Computed values

When Ir4Al5Ge (Cmmm) is calculated with rMS-RPBEl, the volume is 14.2 Å³ per atom.
We ran rev-vdW-DF2 on GeBi2Sb2Te7 (P3m1) (remark: doubtful: the gap is so narrow that the bands may be inverted) and found that its electron effective mass m* is 0.11 m_0.
When L10 NiPt (+2.4% biaxial strain parallel to (100)) is calculated with PBEsol, the calculated E_gap is 0.00 eV. When unstrained Pt0.5Ni0.5 (alloy, disordered fcc, Fm-3m) is measured, the band gap is 0 eV (a metal, no gap).
When VSn4S10 (P-3m1) is calculated with r2SCAN+rVV10, the average DOS within approximately ±0.4 eV of the Fermi level is 0.192 states/eV per atom, the spin polarization near the Fermi level is 87.36 % and the largest atomic spin magnetic moment is 1.494 μ_B.
We ran PBEsol on Ni8N (Fm-3m) (+1.5% strain applied along the [001] axis) and found that its ρ_calc is 8.867 g cm⁻³, its mean NN distance is 1.982 angstrom, its shortest N–neighbor distance in the first coordination shell is 1.829 angstrom, its longest N bond length in the first coordination shell is 1.843 angstrom and its average lateral strain is -0.543 %.
We ran r²SCAN on LuNi3Si2 (P6/mmm) (+1.5% biaxial strain parallel to (0001)) and found that its volume is 13.6 Å³ per atom.
We ran LDA (VWN) on CoPt3 (Pm-3m) (spins up-up-down-down) and found that its net magnetic moment μ is 0.00 μB per atom. Measurements on Co0.25Pt0.75 (Pm-3m) find a saturation moment per atom of 0.61 μB.
We ran WC on RbAgSiCl6 (P312) and found that its optical transition energy (median) is 8.926 eV.
When LiCuIn2Se2S2 (C2) is calculated with r2SCAN+rVV10, the electron effective mass m* is 0.16 m_0.
When SnSc2Te4 (R3m) is calculated with vdW-DF-cx, the volume is 30.3 Å³ per atom.
We ran PET-MAD-S 1.6 (machine-learned potential) on Ge2BiSbSe6 (Cm) and found that its E_f is -0.20 eV per atom.
When Lu4SbSe3 (I4/mmm) is calculated with MACE-MPA-0 (machine-learned potential), the compression modulus is 78 GPa.